DFT results

formula; symmetry; system; theory; remark; result; measured
CsLiSn2; P63/mmc; -; r²SCAN+rVV10; -; calculated energy band gap 0.51 eV; -
GaSbO4; P21/c; -; r2SCAN; -; mean atomic volume 10.8 Å³ per atom; -
monoclinic Ta₆S; -; -; r2SCAN; -; "surface energy weighted by Wulff facet area fractions 2.23 J/m²; proportion of the equilibrium particle surface occupied by the dominant facet type 20 %; particle flatness (Wulff model) 1.11; elongation of the Wulff shape 1.01; sphericity of the Wulff shape 0.95; formation energy of a 5 nm nanoparticle -0.015 eV/atom"; -
BPS₄; I4̄; -; HSE06; -; calculated smallest valence-to-conduction band separation at the same k-point 3.41 eV; BPS4 (alloy, Ibam): band gap = 3.3 eV (UV-vis-NIR spectroscopy)
Ba₂Ca₃Si₂N₆(001) surface; C2/m; -; r2SCAN; may be polar; surface energy γ 1.80 J/m²; -
Sr₃Ti₄O₁₁; Cccm; -; r²SCAN+U; -; calculated energy band gap 2.47 eV; -
Ag₅Pd₂In₅(SO₄)₁₂; P2/m; -; HSE06; the magnetic order is undecided; "largest local moment 1.45 μB; saturation magnetisation μ_0M_s 0.00 T"; -
Na₄B₃C₂₁; Amm2; -; r2SCAN; -; "mass per unit volume 2.08 g/cm³; energy relative to competing phases 7 meV per atom; cohesive energy 6.63 eV/atom; density of states at the Fermi level 0.09 per eV per atom"; -
KYTh2O6; P-3m1; -; HSE06; -; calculated smallest valence-to-conduction band separation at the same k-point 5.27 eV; -
Mg11PtW12O48; P2; -; r²SCANh; -; calculated energy band gap 1.85 eV; -
Ti₉Si₁₂Se₂S; Pmmn; -; r2SCAN; -; "modulus of rigidity 97 GPa; E-modulus 232 GPa"; -
Re₂₃OsAl₂₄Si₂₄; Amm2; temperature: 1200; PET-MAD, by classical dynamics; -; average coefficient of linear thermal expansion between 300 K and 1200 K from MD simulations using a universal machine-learning potential 8.7 10⁻⁶/K; -
K₂BiPaO₆; P4/mmm; -; r2SCAN; -; "mass per unit volume 6.57 g/cm³; energy relative to competing phases 22 meV per atom; cohesive energy 5.05 eV/atom"; -
Zr2Ti3Si4; Pnma; -; r2SCAN; -; total magnetic moment per atom 0.00 μB per atom; -
LiBiO₃; Pccn; -; r2SCAN; -; mean atomic volume 11.8 Å³ per atom; -
MgUHf22O24N16; Pm; (001) surface; r2SCAN; -; surface energy γ 1.31 J/m²; -